Task: estimate the r²SCAN result for SnMg<sub>4</sub>O<sub>5</sub> (R-3m, No. 166) (constrained to the Mg<sub>4</sub>ZnO<sub>5</sub> lattice).
Answer: calculated smallest direct gap 1.002 eV

Task: estimate the LDA result for Ga<sub>2</sub>InP<sub>3</sub> (Cc, No. 9).
Answer: calculated smallest direct gap 1.332 eV

Q: What does GGA-PBEsol give for Cd<sub>2</sub>SeTe (R3m, No. 160) (-1.5% isotropic strain within the (0001) plane) (remark: doubtful: the gap is so narrow that the bands may be crossed or inverted)?
A: The calculated smallest direct gap is 0.093 eV.

Task: estimate the GW (G0W0@PBE) result for SnHfS<sub>4</sub> (P3m1, No. 156).
Answer: calculated smallest direct gap 2.620 eV

Q: What does PBE0@PBE give for MoWS<sub>2</sub>Se<sub>2</sub> (Cm, No. 8) (+0.5% isotropic strain within the (100) plane)?
A: The calculated smallest direct gap is 2.285 eV.
Experimentally, MoWS2Se2 (alloy, P63/mmc) has an optical gap of 1.74 eV (nanostructure, UV-Vis absorbance).

Task: estimate the GW (G0W0@PBE) result for cristobalite-type BAsO4 (I-4).
Answer: calculated smallest direct gap 7.587 eV

Task: estimate the GGA-PBE result for ZrSiO<sub>4</sub> (F-43m, No. 216).
Answer: calculated smallest direct gap 4.857 eV

Task: estimate the GW (G0W0@PBE) result for Hf<sub>2</sub>SnSrO<sub>6</sub> (P4/mmm, No. 123).
Answer: calculated smallest direct gap 4.028 eV